Calculated properties

compound; symmetry; case; functional; remark; result; observed
Zn7CaO8; P3m1; Li atom occupying a Zn lattice site (site 1 of 3), 7.14% Li-doped; HSE06; -; "theoretical max. energy gap near EF 2.956 eV; theoretical ε(lowest unoccupied) − ε(highest occupied) 0.000 eV"; -
Na2CsAs; Pmmn; Li atom occupying a Na lattice site, 1 in every 16 substituted; HISS; -; "theoretical max. energy gap near EF 0.999 eV; theoretical ε(lowest unoccupied) − ε(highest occupied) 0.999 eV"; -
Si2SSe3; Cm; -; M08-HX; -; "theoretical max. energy gap near EF 5.391 eV; theoretical ε(lowest unoccupied) − ε(highest occupied) 5.391 eV"; -
K2SrSnBr6; R3; neutral K interstitial, 30-atom cell; DD-PBE0; -; "theoretical max. energy gap near EF 2.698 eV; theoretical ε(lowest unoccupied) − ε(highest occupied) 2.385 eV; M_tot per cell 1 Bohr magnetons; highest spin magnetic moment among all atomic sites 0.401 Bohr magnetons"; -
SnAu2BaS4; C2221; Pb atom occupying a Sn lattice site, 1 in every 4 substituted; r²SCAN+D3(BJ); -; "theoretical max. energy gap near EF 0.880 eV; theoretical ε(lowest unoccupied) − ε(highest occupied) 0.880 eV"; -
Ga11Al2Ag13O26; P-1; dopants close together; HSE06; -; "theoretical max. energy gap near EF 2.161 eV; theoretical ε(lowest unoccupied) − ε(highest occupied) 2.161 eV; pair interaction energy (negative = attractive) -0.015 eV"; -
calcium orthovanadate (Ca3V2O8); C2/m; Te atom occupying a vanadium lattice site, 1 in every 8 substituted; DD-r²SCANH; doubtful; theoretical max. energy gap near EF 3.438 eV; undoped Ca3V2O8 (R3c): optical gap 3.5 eV (fundamental absorption boundary, optical absorption)
SrGe2I6; -; neutral I vacancy (next to 1 Ge and 2 Sr) in a sheet, 27-atom cell; HSE12s; doubtful; theoretical max. energy gap near EF 1.410 eV; -
MgCd2Zn2Se5; R3m; neutral Cd vacancy (site 1 of 2), 40-atom cell; SCAN+rVV10; -; "theoretical max. energy gap near EF 1.411 eV; theoretical ε(lowest unoccupied) − ε(highest occupied) 0.000 eV"; -
wadsleyite (Mg2SiO4); Imma; Cd substituting for Si, 1 in 8; HISS; doubtful: the cell isn't fully relaxed; "theoretical max. energy gap near EF 3.768 eV; theoretical ε(lowest unoccupied) − ε(highest occupied) 2.857 eV; M_tot per cell 2 Bohr magnetons; highest spin magnetic moment among all atomic sites 0.564 Bohr magnetons"; undoped Mg2SiO4 (forsterite, Pnma): band gap 8.7 eV (300 K, normal-incidence specular reflectance)
BeSnPAs; I212121; -; HSE06; -; "theoretical max. energy gap near EF 1.409 eV; theoretical ε(lowest unoccupied) − ε(highest occupied) 1.409 eV"; -
Zr2Hf3S2Se8; -; P atom occupying a Se lattice site (site 4 of 8) in a sheet, 6.25% P-doped; PBEsol; -; "theoretical max. energy gap near EF 0.279 eV; theoretical ε(lowest unoccupied) − ε(highest occupied) 0.000 eV"; -
copper indium telluride (CuInTe2); I-42d; Ga atom occupying an In lattice site, 1 in every 8 substituted; HSE06; -; "theoretical max. energy gap near EF 1.081 eV; theoretical ε(lowest unoccupied) − ε(highest occupied) 1.081 eV"; undoped CuInTe2 (I-42d): band gap 0.95 eV
MgLi2GeS4; I-4; Ga atom occupying a Ge lattice site, 1 in every 5 substituted; r²SCAN+D3(BJ)-ATM; -; "theoretical max. energy gap near EF 3.311 eV; theoretical ε(lowest unoccupied) − ε(highest occupied) 0.000 eV"; -
BaScCuS3; Cmcm; P substituting for S (6-fold site), 1 in 18; HSE06; -; "theoretical max. energy gap near EF 1.551 eV; theoretical ε(lowest unoccupied) − ε(highest occupied) 0.000 eV"; undoped BaScCuS3 (Cmcm): band gap 2.06 eV (powder, diffuse reflection spectroscopy)
H6CdI2C2N2O2; P-1; -; DD-r²SCANH; -; "theoretical max. energy gap near EF 5.330 eV; theoretical ε(lowest unoccupied) − ε(highest occupied) 5.330 eV"; -
zinc orthotitanate (Zn2TiO4); Fd-3m; neutral Ti antisite on the Zn site, 28 atoms per supercell; DD-PBE0; -; "theoretical max. energy gap near EF 2.954 eV; theoretical ε(lowest unoccupied) − ε(highest occupied) 0.000 eV; M_tot per cell 2 Bohr magnetons; highest spin magnetic moment among all atomic sites 0.982 Bohr magnetons"; undoped Zn2TiO4 (cubic inverse spinel, Fd-3m): optical gap 3.44 eV (direct Tauc plot, phase assigned within multiphase powder, diffuse reflectance Tauc plot)
SnSi7C8; Pmm2; Ge atom occupying a Si lattice site (site 5 of 5), 3.57% Ge-doped; GFN1-xTB (tight binding); -; "theoretical max. energy gap near EF 1.790 eV; theoretical ε(lowest unoccupied) − ε(highest occupied) 1.790 eV"; -
ZrBa2S2Te2; I4/mmm; neutral He interstitial, 35 atoms per supercell; HSE06; -; "theoretical max. energy gap near EF 0.614 eV; theoretical ε(lowest unoccupied) − ε(highest occupied) 0.614 eV"; -
ZnMgO2; Pm; H atom occupying an O lattice site (site 2 of 6), 1 in every 16 substituted; LDA; -; "theoretical max. energy gap near EF 2.098 eV; theoretical ε(lowest unoccupied) − ε(highest occupied) 0.000 eV"; Mg0.5Zn0.5O (alloy): band gap 4.5 eV (film, metastable solid solution)
ZnHgMg2S4; P3m1; In atom occupying a Hg lattice site, 1 in every 4 substituted; PBEsol; -; "theoretical max. energy gap near EF 1.269 eV; theoretical ε(lowest unoccupied) − ε(highest occupied) 0.000 eV"; -
NiCs4As2; R-3m; neutral Cs-site vacancy (4-fold site), 28 atoms per supercell; WC; -; "theoretical max. energy gap near EF 0.275 eV; theoretical ε(lowest unoccupied) − ε(highest occupied) 0.000 eV"; -
KBPO4F; Cc; neutral P-site vacancy, 48 atoms per supercell; GW (G₀W₀@r²SCAN); doubtful; theoretical max. energy gap near EF 4.265 eV; -
RbSbS2; P-1; neutral Rb-site vacancy (site 1 of 2), 32 atoms per supercell; MN15; doubtful; theoretical max. energy gap near EF 2.271 eV; -